Computed values

Fe4Br7F3 in P1 was studied in r2SCAN+U+rVV10, where its maximum on-site magnetic moment equals 3.86 μB, its μ_0M_s equals 0.00 T and its energy of the lowest non-ferromagnetic order relative to the ferromagnetic state equals -33 meV per magnetic atom.
Mn2CoNi in P4/mmm was studied in r²SCAN, where its maximum on-site magnetic moment equals 3.42 μB, its μ_0M_s equals 2.20 T, its abs((N_↑ − N_↓)/(N_↑ + N_↓)) at EF equals 78 % and its energy of the lowest non-ferromagnetic order relative to the ferromagnetic state equals 110 meV per magnetic atom.
Within r2SCAN+U, Cs3Fe2O5 in C2 is found to have a maximum on-site magnetic moment of 3.40 μB, a μ_0M_s of 0.00 T and an energy of the lowest non-ferromagnetic order relative to the ferromagnetic state of -119 meV per magnetic atom.
Na5Fe6Ge2As4 in Cm was studied in r²SCAN, where its maximum on-site magnetic moment equals 2.95 μB, its μ_0M_s equals 0.00 T, its abs((N_↑ − N_↓)/(N_↑ + N_↓)) at EF equals 0.0 % and its energy of the lowest non-ferromagnetic order relative to the ferromagnetic state equals -187 meV per magnetic atom.
Within GGA-PBE, full-Heusler Rh2MnSn is found to have a maximum on-site magnetic moment of 3.81 μB, a μ_0M_s of 0.90 T, an abs((N_↑ − N_↓)/(N_↑ + N_↓)) at EF of 25 % and an energy of the lowest non-ferromagnetic order relative to the ferromagnetic state of 57 meV per magnetic atom. When it is measured, the saturation moment per atom is 0.775 μB (Heusler, 5 K).
Within GGA-PBE, PbCl2-type EuCl2 is found to have a maximum on-site magnetic moment of 6.87 μB, a μ_0M_s of 1.04 T and an energy of the lowest non-ferromagnetic order relative to the ferromagnetic state of 1 meV per magnetic atom.
NbMnRu2 in Fm-3m was studied in r²SCAN (remark: the magnetic order is undecided), where its maximum on-site magnetic moment equals 3.83 μB, its μ_0M_s equals 0.00 T, its abs((N_↑ − N_↓)/(N_↑ + N_↓)) at EF equals 0.0 % and its energy of the lowest non-ferromagnetic order relative to the ferromagnetic state equals -2 meV per magnetic atom.
GdPd6In in Fm-3m was studied in r²SCAN, where its maximum on-site magnetic moment equals 7.00 μB, its μ_0M_s equals 0.62 T, its abs((N_↑ − N_↓)/(N_↑ + N_↓)) at EF equals 3 % and its energy of the lowest non-ferromagnetic order relative to the ferromagnetic state equals 4 meV per magnetic atom.
Within r²SCAN, MgCoGe in P4/nmm (remark: the magnetic order is undecided) is found to have a maximum on-site magnetic moment of 0.36 μB, a μ_0M_s of 0.00 T, an abs((N_↑ − N_↓)/(N_↑ + N_↓)) at EF of 0.0 % and an energy of the lowest non-ferromagnetic order relative to the ferromagnetic state of -1 meV per magnetic atom.
orthorhombic MnCoSi in Pnma was studied in GGA-PBE, where its maximum on-site magnetic moment equals 2.86 μB, its μ_0M_s equals 1.13 T, its abs((N_↑ − N_↓)/(N_↑ + N_↓)) at EF equals 39 % and its energy of the lowest non-ferromagnetic order relative to the ferromagnetic state equals 45 meV per magnetic atom. As measured, it has an ordered moment of 2.2 μB (powder, for Mn, neutron diffraction).
Cu2MnFeS4 in Cm was studied in r²SCAN, where its maximum on-site magnetic moment equals 3.90 μB, its μ_0M_s equals 0.00 T, its abs((N_↑ − N_↓)/(N_↑ + N_↓)) at EF equals 0.0 % and its energy of the lowest non-ferromagnetic order relative to the ferromagnetic state equals -129 meV per magnetic atom.
Within r²SCAN, infinite-layer BaFeO2 is found to have a maximum on-site magnetic moment of 3.32 μB, a μ_0M_s of 0.00 T, an abs((N_↑ − N_↓)/(N_↑ + N_↓)) at EF of 0.0 % and an energy of the lowest non-ferromagnetic order relative to the ferromagnetic state of -119 meV per magnetic atom.